{"compound": "Y6Co5In2Ga15", "space_group": "C2/m", "method": "DFT (PBE)", "computed gap between filled and empty bands at the mesh's k-points, which can be wider than the band gap (0 if under 0.1 eV) [eV]": 0.00}
{"compound": "6H-SiC", "space_group": "P63mc", "system": "relaxed from P63mc polymorph 2", "method": "DFT (PBEsol)", "formation energy [eV per atom]": -0.27, "experimental value": "formation enthalpy = -63.5 kJ/mol (6H)"}
{"compound": "Mg2SnSe3", "space_group": "Immm", "method": "MACE-MPA-0+D3(BJ) (machine-learned potential)", "lowest optical phonon at the zone centre (negative if imaginary) [cm⁻¹]": 71.65}
{"compound": "AuCu3Sb4", "space_group": "P2/m", "method": "PW91", "volume [Å³ per atom]": 21.1}
{"compound": "Zr10AlSi6Sn", "space_group": "P-31m", "method": "SevenNet-l3i5 (machine-learned potential)", "remark": "without LO-TO splitting", "highest zone-center phonon [cm⁻¹]": 320}
{"compound": "La2RuAlO6", "space_group": "R-3", "system": "-1.5% uniaxial strain along [0001]", "method": "DFT (PBE)", "density of states within about 0.2 eV of the Fermi level [states/eV per atom]": 0.467, "spin polarisation near the Fermi level [%]": -93.59, "largest spin moment on one atom [μB]": 0.737, "energy relative to the unstrained cell [meV/atom]": 1.588, "uniaxial stress, positive in tension [GPa]": -2.699}
{"compound": "MoTaS4", "space_group": "P-6m2", "method": "r2SCAN meta-GGA", "remark": "doubtful: it includes the strain energy of another functional's geometry", "formation energy [eV per atom]": -1.07}
{"compound": "CO2", "space_group": "C2/c", "method": "r2SCAN meta-GGA", "hole mass (harmonic mean over directions) [m_e]": 1.816}
{"compound": "Hf4CN2", "space_group": "Cmme", "system": "at 2.5 GPa", "method": "r2SCAN meta-GGA", "lattice constant a [Å]": 6.401, "lattice constant b [Å]": 9.110, "lattice constant c [Å]": 6.399, "density [g/cm³]": 13.42, "mean distance to the nearest neighbour [Å]": 2.228, "shortest distance from Hf to its first shell of neighbours [Å]": 2.181}
{"compound": "In4GaSb3N2", "space_group": "Imm2", "method": "DFT (PBE)", "formation energy [eV per atom]": 0.09}
{"compound": "Ga3AlPSb3", "space_group": "Cm", "method": "WC", "formation energy [eV per atom]": -0.17}
{"compound": "W2RuIrO8", "space_group": "Cmm2", "method": "PET-OMat-S (machine-learned potential)", "lowest optical phonon at the zone centre (negative if imaginary) [cm⁻¹]": 152.8}
{"compound": "TaNbO5", "space_group": "Pmm2", "method": "DFT (PBE)", "longest distance from O to its first shell of neighbours [Å]": 2.125}
{"compound": "HfTaC", "space_group": "P3m1", "method": "r2SCAN meta-GGA", "lowest optical phonon at the zone centre (negative if imaginary) [cm⁻¹]": 109.8}
{"compound": "Sb2SeTe2", "system": "nanosheet, +2% in-plane biaxial strain", "method": "PET-MAD-S 1.6+D3(BJ) (machine-learned potential)", "lowest optical phonon at the zone centre (negative if imaginary) [cm⁻¹]": 50.43}
{"compound": "antiperovskite ZnCNi3", "system": "in the MgCNi3 lattice", "method": "MACE-MPA-0 (machine-learned potential)", "lowest optical phonon at the zone centre (negative if imaginary) [cm⁻¹]": 102.8}
{"compound": "NiAs-type ScTe", "method": "DFT (PBEsol)", "volume [Å³ per atom]": 24.6}
{"compound": "CuO", "space_group": "Cmce", "system": "+2.4% (001) biaxial strain", "method": "r²SCAN+rVV10", "volume [Å³ per atom]": 10.3, "experimental value": "unstrained CuO (C2/c): volume = 9.85 Å³/atom (diffraction)"}
{"compound": "W2Mo2S5Se3", "space_group": "P3m1", "method": "GFN1-xTB (tight binding)", "computed band gap [eV]": 0.55}
{"compound": "Ni2AgIn", "space_group": "P-6m2", "system": "+1.5% (0001) biaxial strain", "method": "DFT (PBEsol)", "volume [Å³ per atom]": 16.1}
{"compound": "Zr3HfO8", "space_group": "P-4m2", "method": "PET-OMat-S (machine-learned potential)", "volume [Å³ per atom]": 11.5}
{"compound": "GdRu4Ga8", "space_group": "I4/mmm", "method": "DFT (PBEsol)", "lattice constant a [Å]": 8.544, "lattice constant c [Å]": 5.530, "density [g/cm³]": 9.209, "mean distance to the nearest neighbour [Å]": 2.616, "shortest distance from Ru to its first shell of neighbours [Å]": 2.553, "longest distance from Ru to its first shell of neighbours [Å]": 2.765}
{"compound": "ScAlTa2O8", "space_group": "Imm2", "method": "LAK", "hole mass (harmonic mean over directions) [m_e]": 2.086}
{"compound": "Ge2Pb5C", "space_group": "Pm", "method": "DFT (PBEsol)", "remark": "doubtful: it includes the strain energy of another functional's geometry", "formation energy [eV per atom]": 0.52}
{"compound": "Ru2Cl3Br3", "space_group": "Pm", "method": "PET-OMat-S (machine-learned potential)", "remark": "doubtful: it includes the strain energy of another functional's geometry", "formation energy [eV per atom]": -0.61}
{"compound": "Rb2K3Cl5", "space_group": "C2/m", "system": "-2% (001) biaxial strain", "method": "SevenNet-0+D3(BJ) (machine-learned potential)", "energy relative to the unstrained cell [meV/atom]": 2.140, "mean in-plane stress, positive in tension [GPa]": -0.582}
{"compound": "Li2SbNbS6", "space_group": "R3", "method": "SevenNet-l3i5 (machine-learned potential)", "volume [Å³ per atom]": 20.1}
{"compound": "TiVO4", "space_group": "Pmn21", "system": "+1% (001) biaxial strain", "method": "PBE+U", "largest spin moment on one atom [μB]": 1.041}
{"compound": "Cr2As", "space_group": "P4/nmm", "system": "(001)-plane biaxial strain: +2%, cell clamped out of plane", "method": "DFT-LDA", "magnetic moment [μB per atom]": 0.00}
{"compound": "BaSrTi2O6", "space_group": "P4/mmm", "system": "ε_[001] = +0.8%, uniaxial", "method": "DFT (PBE)", "volume [Å³ per atom]": 12.7}
{"compound": "HfSnSe4", "system": "sheet", "method": "DFT (PBE)", "formation energy [eV per atom]": -0.79}
{"compound": "NaVSeS", "space_group": "P-6m2", "method": "DFT-LDA", "shear modulus (Hill average) [GPa]": 51.76, "Young's modulus (Hill average) [GPa]": 127.7, "elastic constant C11 [GPa]": 160.8, "elastic constant C12 [GPa]": 47.17, "elastic constant C13 [GPa]": 39.13}